Simulation summary

DFT (PBE) run on orthorhombic FeS2 finished: volume = 13.7 Å³ per atom; vs experiment: volume 13.61 Å³/atom (diffraction)
DFT (r2SCAN) run on Hf2ZrSnH8 (R-3m), 2 + 2 superlattice finished: volume = 10.4 Å³ per atom
PET-MAD-S 1.6 (machine-learned potential) run on tetragonal Sn6SiGe (P-4m2), 1/1 superlattice finished: volume = 31.8 Å³ per atom
PET-OMat-S+D3(BJ) (machine-learned potential) run on trigonal W2Se3Te (P3m1) finished: volume = 21.0 Å³ per atom
DFT (PBEsol) run on MnFeNi2 (I-4m2) (remark: not the ground state) finished: volume = 10.3 Å³ per atom
r²SCAN+D3(BJ)-ATM run on ErSc (P-6m2) (remark: doubtful) finished: volume = 28.4 Å³ per atom
MACE-MPA-0 (machine-learned potential) run on hexagonal InGaO3 (P63/mmc) finished: volume = 12.0 Å³ per atom; vs experiment: volume 11.42 Å³/atom (diffraction)
PET-OMAD-S (machine-learned potential) run on ZrTaW (Imma) finished: volume = 18.5 Å³ per atom
MACE-MPA-0 (machine-learned potential) run on Mn2Fe2Pt2CoNi (Pm), 1 + 1 superlattice finished: volume = 13.0 Å³ per atom
SevenNet-l3i5 (machine-learned potential) run on trigonal PtIrCo (P3m1) (remark: not the ground state) finished: volume = 14.0 Å³ per atom
DFT (PBE) run on monoclinic Sn2STe (Pm) finished: volume = 30.4 Å³ per atom
PET-OMat-S (machine-learned potential) run on hexagonal PdPtAu2 (P-6m2), 3/3 superlattice finished: volume = 16.7 Å³ per atom
DFT (PBEsol) run on hexagonal TiZrN2 (P-6m2) finished: volume = 10.5 Å³ per atom
BLYP run on CuAgIn5Sn (P4mm), 1 + 1 superlattice finished: volume = 26.8 Å³ per atom
MEAM (force field) run on orthorhombic MnFe2Co (Pmmm) finished: volume = 11.6 Å³ per atom
MACE-MPA-0 (machine-learned potential) run on Fe2PdPtNi4 (Pm), 2 + 2 superlattice finished: volume = 12.5 Å³ per atom
DFT (PBE) run on CeYCu2Zn2P4 (Pm), 1 + 1 superlattice finished: volume = 18.3 Å³ per atom
DFT (PBE) run on monoclinic Pt2NiPdGe4 (Pm), 1/1 superlattice finished: volume = 16.0 Å³ per atom
DFT (PBE) run on hcp Cd (P63/mmc) finished: volume = 22.7 Å³ per atom; vs experiment: volume 21.59 Å³/atom (diffraction)
PET-OMat-S (machine-learned potential) run on trigonal RhNiCu (P3m1) finished: volume = 12.5 Å³ per atom
GFN1-xTB (tight binding) run on Ge finished: volume = 24.4 Å³ per atom; vs experiment: volume 22.64 Å³/atom (298 K, diffraction)
DFT (PBE) run on tetragonal Mg2TlInH6 (P4/mmm), 2/2 superlattice finished: volume = 13.0 Å³ per atom
DFT (PBE) run on trigonal Ni2SeS (P-3m1), 4/4 superlattice finished: volume = 14.5 Å³ per atom
DFT (r2SCAN) run on tetragonal NbP (I41md) finished: volume = 16.1 Å³ per atom